AFQMC gives B3 BeS (under 1.5 GPa pressure) an atomic volume of 14.1 Å³/atom.
HSE12s gives A15 GeV₃ a calculated band-gap energy of 0.00 eV. In experiments on GeV3 (Pm-3n), the band gap is 0 eV (A15, a metal, no gap).
HSE06+BSE predicts that Ag₂O₄PTl (I4̄2m) (using the Na₂TlPO₄ cell parameters) has a refractive index n at 589 nm with electron-hole interaction of 2.213.
SevenNet-l3i5 (machine-learned potential) predicts that ZnGaPO (Pca21) has a G_Hill of 32.55 GPa, a Hill Young's modulus EH of 86.36 GPa, a Hill-averaged Poisson ratio of 0.327, a longitudinal acoustic velocity (polycrystalline average) of 5.194 km/s, a vt (polycrystal) of 2.635 km/s and a ΘD (elastic) of 348.1 K.
WC gives K2SnGeBr6 (R3) a calculated smallest direct gap of 0.943 eV.
GGA-PBEsol gives Ba₃O₅Si (P4̄3m) an atomic volume of 18.0 Å³/atom. When Ba3O5Si (I4/mcm) is measured, the volume is 16.62 Å³/atom (diffraction).
HSE predicts that ottemannite (S₃Sn₂) ([010] axis strained uniaxially by +0.5%) (remark: without LO-TO splitting) has a highest optical phonon frequency at Γ of 325 cm-1.
LDA (VWN) gives CHf₂N₂Zr (P3m1) a D(E) averaged from about 0.2 eV below to about 0.2 eV above EF of 0.278 states/eV per atom.
SevenNet-l3i5 (machine-learned potential) predicts that Bi₂CdO₆Pb (R3) has a lowest q = 0 optical phonon frequency ν_opt (minus sign if imaginary) of 75.93 cm-1.
r²SCAN predicts that AsMg₄P₂Rb (P4/mmm) has an atomic volume of 25.0 Å³/atom.
PET-OMat-S (machine-learned potential) gives Ag₂GeS₂Se (Cmc2₁) a B0 of 49 GPa.
PET-OMAD-S (machine-learned potential) gives MoPt₂ (Immm) ([010] axis strained uniaxially by -3%) a strain energy Es of 10.31 meV per atom and a uniaxial normal stress (compression negative) of -7.335 GPa.